Sc$_{5}$BN$_{6}$ (R32) by GGA-PBE (remark: doubtful: it includes the strain energy of another functional's geometry) => formation energy -1.49 eV per atom
titanium dioxide (P3$_{1}$21), uniaxially strained by +1% along [0001], zero transverse strain by GGA-PBE => energy relative to the unstrained cell 0.524 meV/atom, uniaxial stress, positive in tension 1.009 GPa
ordered Mo$_{0.5}$W$_{0.5}$N (P3m1) by SevenNet-l3i5 (machine-learned potential) => transverse speed of sound in a polycrystal 2.681 km/s, elastic Debye temperature 412.3 K
LaO (Fm-3m) by GGA-PBEsol => density 7.793 g/cm³, mean distance to the nearest neighbour 2.546 Å, lattice constant a 5.092 Å, mean distance from the La site to its 6 nearest neighbours 2.546 Å [observed: a = 5.144 Å (powder)]
MoWS$_{2}$Te$_{2}$ (P3m1), under biaxial strain of +1.5% in the (0001) plane by HSE06@PBE => calculated band gap 0.77 eV
WSeTe (P-6m2), under biaxial strain of -1.5% in the (0001) plane by PBE+D3(BJ) => mean electron effective mass 0.36 electron masses
Li2CdPb (F-43m) by PET-OMat-S (machine-learned potential) => volume 21.5 Å³ per atom [observed: volume 19.97 Å³/atom (diffraction)]
ordered Hf$_{0.5}$Zr$_{0.5}$O$_{2}$ (P2$_{1}$/m) by GGA-PBEsol => static dielectric constant 7.4 [observed: Hf0.5Zr0.5O2 (ferroelectric orthorhombic, Pca21): static permittivity 40 (film, 10 nm, C-V measurement)]
CdZnSeTe (P3m1) by PBE0 => calculated smallest direct gap 1.194 eV
La$_{2}$ZnP$_{2}$Te (P-6m2) by GGA-PBE (remark: without LO-TO splitting) => highest zone-center phonon frequency 417 cm⁻¹
ZrHfMg$_{2}$O$_{6}$ (P4/mmm) by r²SCAN => volume 13.5 Å³ per atom
HgCsBr$_{3}$ (Pm-3m), uniaxially strained by -1% along [111] by r²SCAN => calculated band gap 0.00 eV [observed: unstrained HgCsBr3 (trigonal noncentrosymmetric, P32): band gap 3.0 eV (powder, UV-vis diffuse reflectance)]
NbVO$_{4}$ (Cmmm) by GGA-PBEsol => net magnetic moment 0.31 μB per atom
Na6O2BrI (P4/mmm) by SevenNet-0 (machine-learned potential) => elastic constant C44 21.29 GPa
TiCe$_{2}$O$_{6}$ (P-3m1) by GGA-PBEsol => density 6.619 g/cm³, mean distance to the nearest neighbour 2.160 Å, lattice constant a 3.758 Å, lattice constant c 8.701 Å, mean distance from the Ti site to its 8 nearest neighbours 2.153 Å
La$_{2}$BeSb$_{2}$Te (P-6m2), 6 GPa by GW (G0W0@PBE) => calculated smallest direct gap 1.025 eV
Bi$_{2}$Ba$_{2}$LiNa (P-62m) by GGA-PBEsol => mean electron effective mass 0.07 electron masses
Ta2W3 (C2/m) by r²SCAN => density of states within about 0.2 eV of the Fermi level 0.510 states/eV per atom
LaIn3 (Pm-3m) by GGA-PBEsol => Poisson's ratio (Hill average) 0.264, longitudinal speed of sound in a polycrystal 3.676 km/s, transverse speed of sound in a polycrystal 2.081 km/s, elastic Debye temperature 233.0 K [observed: Debye temperature 168.5 K (calorimetric, from lattice specific heat above 20 K)]
CrHf$_{3}$N$_{4}$ (Pm-3m) by MACE-MPA-0 (machine-learned potential) => bulk modulus 243 GPa
WVS4 (P-6m2), -0.5% uniaxial strain along [1-100] by GGA-PBE => calculated band gap 0.00 eV
Al$_{2}$InPAs$_{2}$ (Imm2) by TPSS => mean electron effective mass 0.11 electron masses
ordered Nb$_{0.5}$Ta$_{0.5}$Al$_{3}$ (C2/m), under biaxial strain of +1% in the (001) plane by PET-OMat-S (machine-learned potential) => volume 16.2 Å³ per atom
BaCoSO (Cmcm), no spin by GGA-PBE (remark: doubtful: it includes the strain energy of another functional's geometry) => energy relative to the ferromagnetic start 289.6 meV per Co atom
EuTe (Fm-3m) by DFT-LDA => mean Fermi velocity 1.591 10⁵ m/s, largest spin moment on one atom 6.765 μB [observed: ordered moment 6.94 μB (NaCl type, for Eu, extrapolated to 0 K)]
TiZrHf$_{2}$O$_{8}$ (P-42m) by GGA-PBEsol => volume 10.6 Å³ per atom
CuSbF2Br2 (P4mm) by PBE+D3(BJ) => density of states within about 0.2 eV of the Fermi level 0.116 states/eV per atom
WTiCu$_{2}$O$_{6}$ (R-3) by PET-MAD-S 1.6 (machine-learned potential) => bulk modulus 213 GPa
GeSb2Se2Te2, sheet, +1.5% uniaxial strain along a shortest lattice vector, other dimensions held by rVV10 (remark: doubtful) => electron affinity 5.74 eV
Hg$_{6}$S$_{3}$SeTe$_{2}$ (P3m1) by Stillinger-Weber (force field) => volume 28.1 Å³ per atom
Ge$_{2}$Sc$_{2}$S$_{2}$Te$_{3}$ (Cm), 3 GPa by r²SCAN => longest distance from Sc to its first shell of neighbours 2.970 Å, change in volume -6.086 %
In2GaAuSb4 (R3m) by PET-OMat-S (machine-learned potential) => shear modulus (Hill average) 11.59 GPa, Young's modulus (Hill average) 31.80 GPa, elastic constant C11 61.10 GPa, elastic constant C12 31.05 GPa, elastic constant C13 31.09 GPa, elastic constant C33 63.50 GPa